Computed values

With HSE06, we obtain for ErCl3 (P63/mcm) (remark: 4f levels left out) a calculated Eg of 4.8 eV.
With r2SCAN, we obtain for NbFeGe (Pnma) a calculated Eg of 0.0 eV.
Calculations on AgBi3O4Br2 (Amm2) with r²SCANh yield a calculated Eg of 3.0 eV.
Calculations on ZnIn2Te4 (I-4) with HSE06 yield a calculated Eg of 1.7 eV. Experimentally, it has a band gap of 1.4 eV (roughly, a direct gap, at an unstated temperature, by optical absorption).
With r2SCAN, we obtain for V4C2N (C2/m) (non-spin-polarized) a calculated Eg of 0.0 eV.
With DD-r²SCANH with spin-orbit coupling, we obtain for cubic Pb2LuTaO6 a calculated Eg of 3.5 eV.
With GW (G0W0 from HSE06), we obtain for Rb7Br9 (P2/m) (start: HSE06) a calculated Eg of 4.8 eV.
With PBE, we obtain for Pr3Mg3CuAg2 (P-62m) (remark: 4f levels left out) a calculated Eg of 0.0 eV.